Simulation summary

Task: estimate the DFT-r2SCAN result for NaY14Ga3S12 (010) in Cm, #8.
Answer: work function Φ 2.89 eV

Task: estimate the DFT-r2SCAN result for PbGaF5 in P2_12_12_1, #19.
Answer: average volume per atom 13.2 Å^3/atom

Task: estimate the DFT-HSE06 result for Zn2NiO4 in P4_122, #91.
Answer: theoretical smallest direct gap 2.31 eV

Task: estimate the DFT-r2SCAN result for V3P in P42/n.
Answer: net magnetization 0.00 μB per atom

Task: estimate the an optimally tuned hybrid (PBE-based) result for chalcopyrite CdSiAs2 in I-42d.
Answer: tuned fraction of short-range exact exchange 25.2 % and spatial spread of the Wannier orbital on which the hybrid functional is tuned 3.47 Å²

Task: estimate the r2SCAN+rVV10 result for MgCd2Se3 in Imm2.
Answer: ρ 4.88 g/cm3, energy above the convex hull of competing phases 9 meV/atom and cohesive energy 3.06 eV per atom

Task: estimate the DFT-HSE06 result for Y2HfS5 in Pnma.
Answer: theoretical smallest direct gap 2.05 eV and theoretical band gap with SOC 2.02 eV

Q: What does a learned potential, on a structure that the potential relaxed and DFT didn't give for Al2W3N6 in P6_3/mcm, #193?
A: The volume after relaxation with a machine-learning interatomic potential instead of DFT is 9.64 Å^3/atom, the formation energy from a machine-learning potential on its own relaxed structure without DFT relaxation is -0.862 eV per atom and the MLIP energy above competing phases (MLIP-relaxed structure, no DFT relaxation) is -33 meV/atom.

Q: What does DFT-r2SCAN give for Bi3GeVMoO12 in P2, #3?
A: The ρ is 7.17 g/cm3, the energy above the convex hull of competing phases is 23 meV/atom and the cohesive energy is 4.92 eV per atom.

Task: estimate the DFT-r2SCAN result for Y4Ir2CuAg in P4/mmm, #123.
Answer: average volume per atom 20.9 Å^3/atom

Task: estimate the DFT-r2SCAN result for brownmillerite-type Sr2In2O5.
Answer: bulk modulus B0 111 GPa

Q: What does DFT-r2SCAN give for NdPt3Be2 in Pnma, #62 (remark: 4f moments left out)?
A: The net magnetization is 0.00 μB per atom.

Q: What does DFT-r2SCAN give for Zr6Hg6C5 (0001) in P-3m1, #164 (remark: on (0001), next to Hg)?
A: The dissociative adsorption barrier of gas-phase H2 (r2SCAN) is 1.78 eV, the E_ads(dissociated H2, adjacent fragments, r2SCAN) is 1.42 eV and the H2 dissociation TS energy (r2SCAN) is 1.78 eV.

Q: What does r2SCAN+U give for MnTeO5 in P2_1/c, #14?
A: The maximum atomic magnetic moment μ_max is 2.48 μB, the μ0M is 0.00 T and the lowest energy among non-FM spin configurations, referenced to FM is -2 meV per magnetic atom.

Task: estimate the DFT-r2SCAN result for Li2ZnMo2O8 in R3, #146.
Answer: ρ 3.38 g/cm3, energy above the convex hull of competing phases 42 meV/atom and cohesive energy 5.10 eV per atom

Q: What does DFT-r2SCAN give for the (30-1) surface of ZrTa3N6 in P21/m?
A: The work function Φ is 4.69 eV.

Q: What does DFT-r2SCAN give for NiTa3S6 in P6_322, #182?
A: The average volume per atom is 17.3 Å^3/atom.

Task: estimate the r2SCAN+rVV10 result for ordered W0.5Mo0.5O3 in P2_1/m, #11.
Answer: net magnetization 0.00 μB per atom

Task: estimate the DFT-r2SCAN result for Pt2FeAl in Pmmn, #59.
Answer: net magnetization 0.00 μB per atom

Q: What does DFT-r2SCAN give for Ti2WSi6 in C222, #21?
A: The average volume per atom is 13.7 Å^3/atom.

Q: What does DFT-r2SCAN give for ScNiGa2 (010) in Cmcm, #63 (remark: on (010), nearest to Ga and Sc)?
A: The E_ads(dissociated CH4, adjacent fragments, r2SCAN) is 0.47 eV.

Q: What does DFT-r2SCAN give for YGe3 in P6_3/mcm, #193?
A: The average volume per atom is 23.0 Å^3/atom.

Q: What does DFT-r2SCAN give for BaTi10Tc8Ge2 in P4/mmm, #123?
A: The modulus of elasticity in shear is 54 GPa and the tensile modulus is 140 GPa.

Task: estimate the DFT-r2SCAN result for PdTi8As4Te8 in R-3m, #166.
Answer: average volume per atom 22.4 Å^3/atom

Task: estimate the DFT-r2SCAN result for a dilute Cu solute in Ta2Fe3Si in P63/mmc.
Answer: dilute heat of solution of Cu 0.24 eV, enthalpy of solution of Cu at saturation 0.24 eV, change in crystal volume on incorporating a single copper impurity 0.8 Å3 and heat of solution at saturation minus that from the element 0.00 eV

Task: estimate the DFT-r2SCAN result for W8ReAl2Si6 in I4mm, #107.
Answer: bulk modulus B0 249 GPa

Q: What does r2SCAN+rVV10 give for PbGe3O8 in P-3m1, #164?
A: The ρ is 7.13 g/cm3, the energy above the convex hull of competing phases is 83 meV/atom and the cohesive energy is 4.78 eV per atom.

Q: What does r2SCAN+rVV10 give for LaBiO2Te in Cmcm, #63?
A: The ρ is 8.00 g/cm3 and the cohesive energy is 5.15 eV per atom.

Task: estimate the DFT-HSE06 result for Ca4Ga7AlO16 in P2_1, #4.
Answer: theoretical band gap 5.02 eV

Task: estimate the DFT-r2SCAN result for Rb2Ti2O5 in Cmce.
Answer: energy gain on self-trapping of an excess electron 0.46 eV, self-trapped electron level depth 1.38 eV and depth of the small electron polaron state localised on titanium 1.38 eV

Task: estimate the RPA, on RPBE's structures result for HfNb2C2 (011) in Immm, #71.
Answer: RPA adsorption energy of CO -1.98 eV

Task: estimate the DFT-r2SCAN result for BaAu5 in P6/mmm, #191.
Answer: average volume per atom 22.2 Å^3/atom
When it is measured, the volume is 21.23 Å³/atom (diffraction).